PtNi in R-3m, spins alternating (0001) planes by r2SCAN meta-GGA → net moment 0.00 μB/atom; vs experiment: Ni0.5Pt0.5 (alloy, Fm-3m): saturation moment per atom 0.22 μB (average moment per atom)
In4Cs4As3P in P1 by DFT-LDA → mean electron mass 0.23 m_e
Ag2S3 in R-3m, at 5 GPa by rVV10 → volume 17.8 Å³/atom
Ta7ZrC4 in Pm by vdW-DF2 → density of states within about 0.4 eV of the Fermi level 0.499 states/eV per atom
CuAg3Se2 in R32 by DFT-LDA → density of states within about 0.2 eV of the Fermi level 0.063 states/eV per atom
PbInSb in P63mc, +3% equibiaxial strain in (0001), other strain components zero by TM → energy relative to the unstrained cell 13.98 meV/atom, mean in-plane stress, positive in tension 2.249 GPa
PdCo3Pt in Imm2 by HISS → calculated band gap 0.00 eV
C22H32Te4 in P-1 by r²SCAN+D3(BJ)-ATM → lowest optical phonon at the zone centre (negative if imaginary) 21.04 cm⁻¹